| compound | space group | case | method | result | measured |
|---|---|---|---|---|---|
| Mg3Sb2 | P-3m1 | at 2 GPa | DFT-PBEsol | elastic constant C44 20.87 GPa; VRH Poisson's ratio 0.320; polycrystalline P-wave velocity 4.431 km s⁻¹; transverse wave speed cT in a polycrystalline solid 2.281 km s⁻¹; Debye temperature from elastic constants 260.8 K | Mg3Sb2 (P-3m1) at ambient pressure: longitudinal speed of sound 3.794 km/s (polycrystal, resonant ultrasound spectroscopy), transverse speed of sound 1.98 km/s, Debye temperature 241 K (single crystal, calorimetric, T^3 term of low-temperature heat capacity) |
| trigonal PdAuInSb | P3m1 | - | DFT (r2SCAN) | heat of formation -0.35 eV atom⁻¹ | - |